crystal & space group & case & experimental value & method & result \\
\hline
Nb2Ti3S2Se8 & #156 & - & - & LDA & electronic density of states near the Fermi level (within about 0.4 eV) 0.444 states/eV per atom \\
ZrTiAg8 & #12 & - & - & EAM (force field) & bulk elastic modulus 94 GPa \\
Ba8Cu3Au3Zn2 & P1 & - & - & PBEsol & electronic density of states near the Fermi level (within about 0.4 eV) 0.759 states/eV per atom \\
Cs2RbTl3I6 & #12 & - & - & PET-OMAD-S (machine-learned potential) & bulk elastic modulus 14 GPa \\
zinc germanium diphosphide & #31 & - & ZnGeP2 (I-42d): band gap 2.05 eV (experimental pseudodirect gap quoted from Landolt-Börnstein) & sX-LDA & computed bandgap energy 0.30 eV \\
C2H5O3Re & #14 & pressure: 1.5 GPa & - & HSE06+D3 & computed direct gap E_g,dir 5.027 eV \\
GaAlBi2 & #25 & (001) plane strained biaxially by +3%, remaining dimensions unchanged & - & BEEF-vdW & half-trace of the in-plane stress tensor (compression negative) 2.035 GPa \\
Mg3Pb3Cu4In4 & C2/m & C2/m order with 75% unlike pairs & - & PBEsol & cell volume per atom 20.6 Å³/atom \\
Zr2Sn2S7Se & #8 & - & - & LC-ωPBE & computed bandgap energy 5.56 eV \\
Ca2PbCl6 & #162 & P-31m ordering, 33% unlike pairs & - & DD-r2SCANH & computed bandgap energy 5.91 eV \\
C7H6N2 & #4 & pressure: 2 GPa & C7H6N2 (P21) at ambient pressure: volume 9.55 Å³/atom (110 K, diffraction) & PET-OMAD-S+D3(BJ) (machine-learned potential) & cell volume per atom 8.0 Å³/atom \\
CaTiN2O8 & #147 & - & - & PBEsol & C13 48.69 GPa; C33 108.7 GPa; C44 39.95 GPa; Hill-averaged Poisson ratio 0.249; longitudinal wave speed c_L in a polycrystal 6.330 km/s; polycrystalline transverse sound velocity 3.662 km/s \\